AlBN$_{2}$ [Pmm2, No. 25], at a pressure of 6 GPa by GW (G0W0 from PBEsol) → calculated E$_{g}$ 3.85 eV
wurtzite cadmium selenide [P6$_{3}$mc, No. 186], uniaxial strain ∥ [11$\bar{2}$0]: +1.5% by HSE06@PBE → calculated E$_{g}$ 1.50 eV [expt.: unstrained CdSe (hexagonal, P63mc): band gap = 1.75 eV (293 K)]
In4Ga3As3Sb4 [Cm], at 3 GPa by r2SCAN → calculated E$_{g}$ 0.32 eV
CsPt$_{2}$Se$_{3}$ [R$\bar{3}$m, No. 166], at a pressure of 2 GPa by PBE → calculated E$_{g}$ 0.95 eV
AsPN$_{2}$Cl$_{4}$ [Cm, No. 8] by HSE06 → calculated E$_{g}$ 4.08 eV
ordered NaBiS$_{1.5}$Te$_{0.5}$ [Cm, No. 8], uniaxial strain ∥ [100]: -0.8% by PBE0@PBE → calculated E$_{g}$ 2.32 eV
CuGaHfTiO$_{6}$ [R3, No. 146], with the lattice vectors of CuAlHfTiO$_{6}$ by PBE0 → calculated E$_{g}$ 3.15 eV
W$_{2}$MoO$_{9}$ [Cmmm, No. 65], applied [010]–[100] shear of +1.12% by PBE0@PBE → calculated E$_{g}$ 2.47 eV
Ba$_{4}$FeNiO$_{8}$ [Pc, No. 7], +2.25% biaxial strain parallel to (001) by r2SCAN+rVV10 → calculated E$_{g}$ 0.34 eV
alpha-lead monoxide by GW (G0W0 from PBE) → calculated E$_{g}$ 1.78 eV [expt.: band gap = 1.9 eV (tetragonal alpha-PbO, optical measurement)]
TaCrMo$_{4}$N$_{6}$ [P3m1, No. 156] by PBEsol → calculated E$_{g}$ 0.00 eV
WMoS2Se2 [P3m1], +2% biaxial strain in the (0001) plane by HSE06@PBE → calculated E$_{g}$ 0.69 eV [expt.: WMoS2Se2 (alloy, P63/mmc): optical gap = 1.74 eV (nanostructure, UV-Vis absorbance)]
PdPtAsI, two-dimensional structure, both in-plane lattice constants changed by -1% by PBEsol → calculated E$_{g}$ 0.00 eV
W$_{3}$Fe [R$\bar{3}$m, No. 166] by revPBE → calculated E$_{g}$ 0.00 eV
NaAu$_{2}$N [P4/mmm, No. 123] by HSE06 → calculated E$_{g}$ 0.18 eV
Cu$_{2}$CoSnS$_{4}$ (CCoTS) [Fmm2, No. 42], (001)-plane biaxial strain: +2%, cell clamped out of plane by SCAN (remark: doubtful: the gap is so narrow that the bands may be crossed or inverted) → calculated E$_{g}$ 0.13 eV
ordered In$_{0.5}$Ga$_{0.5}$N [P3m1, No. 156], -3% biaxial strain parallel to (11$\bar{2}$0) by WC → calculated E$_{g}$ 0.24 eV [expt.: In0.5Ga0.5N (alloy, wurtzite, P63mc): band gap = 1.75 eV (film, 295 K, optical absorption)]
CuAu-I-type GaSb$_{0.5}$As$_{0.5}$, -0.5% biaxial strain parallel to (001) by HSE06 → calculated E$_{g}$ 0.41 eV [expt.: unstrained GaSb0.5As0.5 (alloy, F-43m): band gap = 0.81 eV]
Li$_{2}$S (lithium sulphide) [Fm$\bar{3}$m, No. 225], at a pressure of 4 GPa by PBE+D3(BJ) → calculated E$_{g}$ 3.71 eV
ordered Hf$_{0.25}$Zr$_{0.5}$Ti$_{0.25}$O$_{2}$ [Cmm2, No. 35], +0.8% biaxial strain parallel to (001) by PBE → calculated E$_{g}$ 2.56 eV
ordered WS$_{0.25}$Se$_{1.75}$ [P3m1, No. 156], +2.4% biaxial strain parallel to (0001) by PBE0@PBE (remark: doubtful: the step to a band edge, which was taken from another method's bands, may not hold here) → calculated E$_{g}$ 1.59 eV
yavapaiite-type BaSnP$_{2}$O$_{8}$, uniaxial strain ∥ [010]: -3% by HSE06 → calculated E$_{g}$ 5.63 eV [expt.: unstrained BaSnP2O8 (C2/m): optical gap = 3.65 eV (UV absorption edge, UV-Vis absorption)]
ClF3 [Cmc21] by WC → calculated E$_{g}$ 2.53 eV
ordered Ba$_{2}$Zr$_{0.5}$Ti$_{0.5}$SnO$_{6}$ [I4/mmm, No. 139], +2% biaxial strain parallel to (100) by PBEsol → calculated E$_{g}$ 1.75 eV
SnSi$_{4}$C$_{7}$ [P$\bar{6}$, No. 174] by PBE+D3 → calculated E$_{g}$ 0.24 eV
BiTaC$_{2}$ [R3m, No. 160] by HSE06 → calculated E$_{g}$ 1.27 eV
HTaO$_{3}$ [R$\bar{3}$c, No. 167], at a pressure of 4 GPa by HSE03 → calculated E$_{g}$ 3.62 eV [expt.: HTaO3 (phase not stated): optical gap = 4.7 eV (powder, described as N-doped, UV-vis diffuse reflectance)]
AlN (aluminum nitride), applied [0001]–[11$\bar{2}$0] shear of +1.2% by GW (G0W0 from PBE) → calculated E$_{g}$ 5.86 eV [expt.: unstrained AlN (hexagonal, P63mc): band gap = 6.0 eV]
Cu$_{2}$CdSnS$_{4}$ (CCdTS) [P$\bar{3}$m1, No. 164], at a pressure of 5 GPa by HSE06 → calculated E$_{g}$ 0.00 eV [expt.: Cu2CdSnS4 (stannite, I-42m) at ambient pressure: band gap = 1.29 eV (direct)]
Al$_{3}$PAs$_{2}$ [Imm2, No. 44], uniaxial strain ∥ [100]: -1% by SCAN → calculated E$_{g}$ 1.69 eV
ordered Hg$_{0.8}$Mg$_{0.2}$Se$_{0.2}$Te$_{0.8}$ [I$\bar{4}$, No. 82], uniaxial strain ∥ [110]: +1.5% by r2SCANh → calculated E$_{g}$ 0.47 eV
ZrV$_{2}$SSe$_{5}$ [P3m1, No. 156], -1.2% biaxial strain parallel to (0001) by r2SCAN → calculated E$_{g}$ 0.00 eV